First-principles data

crystal	space group	case	lab value	theory	remark	result
8H-SiC	P63mc	-	volume = 10.34 Å³/atom (8-layer polytype, diffraction)	SCAN+rVV10	-	V/N 10.3 Å³ per atom
Mo₃TaSe₇Te	P3m1	-	-	rSCAN	doubtful: it includes the strain energy of another functional's geometry	enthalpy of formation -0.74 eV per atom
3R-niobium disulfide	R3m	under +4.5% shear between [11-20] and [0001]	unstrained NbS2 (3-layer polytype, R3m): highest zone-centre phonon = 450 cm⁻¹ (Raman spectroscopy)	GFN1-xTB (tight binding)	doubtful: it relaxed to a cell whose proportions differ from the given one's by over 8%; without LO-TO splitting	ω_max(Γ) 343 1/cm
RbMoSeO6	P312	+3% uniaxial strain along [11-20], other dimensions held	-	HSE06	doubtful: the k-mesh, or the interpolation on it, may be too coarse	average DOS within approximately ±0.2 eV of the Fermi level 0.155 states/eV per atom
Sn₂ZnY	P4/nmm	under biaxial strain of -1% in the (001) plane	-	r2SCAN	-	lattice constant a 4.293 Å; c lattice constant 9.993 Å; density 7.064 g cm⁻³; mean distance to the closest neighbouring atom 2.930 Å; shortest Sn–neighbor distance in the first coordination shell 2.779 Å; d_max from Sn to its first coordination shell 3.289 Å
AuCsICl	Cm	-	-	PBEsol	-	lowest zone-center optical phonon frequency (negative if imaginary) 36.24 1/cm; mean electronic dielectric constant ε∞ 2.497; orientationally averaged refractive index in the long-wavelength limit 1.580
GaMo₂C MAX phase	-	+1% uniaxial deformation along [1-100]	-	PBEsol	-	V/N 13.1 Å³ per atom
scandium tantalate	Cmc2₁	-	-	PBEsol	doubtful	hole effective mass mh* harmonically averaged over directions 1.463 m_0
Y2Sc4In2PN	I4/mmm	-	-	rev-vdW-DF2	-	average DOS within approximately ±0.4 eV of the Fermi level 0.518 states/eV per atom
InCu₂BTeSe₃	P1	-	-	r²SCAN+SOC	doubtful: it includes the strain energy of another functional's geometry	mixing energy relative to Cu₂InBSe₄ and Cu₂InBTe₄ in the I-4 structure 14.19 meV/atom
AgSnGe	F-43m	-	-	PBEsol	-	enthalpy of formation 0.14 eV per atom
ZnCd₆S₂Se₅	R3m	-	-	r²SCAN+SOC	doubtful: it includes the strain energy of another functional's geometry	enthalpy of formation -0.78 eV per atom
Co₂Si₃	P-3m1	-	-	PBEsol	-	ρλ product along [001] 21.33 10⁻¹⁶ Ω m²
CdZn3Te2S2	Amm2	-	-	WC	-	computed energy gap 0.44 eV
CuTlS	P4/nmm	-	-	r²SCAN+rVV10	-	V/N 20.5 Å³ per atom
Cs2RbKCl2F2	P2/m	-	-	optPBE-vdW	-	enthalpy of formation -2.43 eV per atom
ZnNi₃CuHf	R3m	-	-	r2SCAN	-	average DOS within approximately ±0.2 eV of the Fermi level 0.597 states/eV per atom
Rb2KPdCl4F2	C2/m	-	-	PET-MAD-S 1.6 (machine-learned potential)	-	V/N 25.6 Å³ per atom
LaAg3Ga	Cm	-	-	PBEsol	-	lowest zone-center optical phonon frequency (negative if imaginary) 39.12 1/cm; λe-ph 0.663; average distance an electron travels between collisions at 300 K 3.860 nm
ordered CdSe₀.₅Te₀.₅	P-4m2	-	-	HSE06	-	V/N 32.1 Å³ per atom
TiSi₂C₃	P3m1	-	-	r²SCAN+D3(BJ)-ATM	-	V/N 11.1 Å³ per atom
TiLiNO	Pmmn	-	-	r2SCAN	doubtful	ε(0) 146.4
Au4Co3	I4/mmm	-	-	SevenNet-l3i5 (machine-learned potential)	without LO-TO splitting	ω_max(Γ) 203 1/cm
SnGe₄Si	Imm2	-	-	HSE06	-	lowest zone-center optical phonon frequency (negative if imaginary) 66.43 1/cm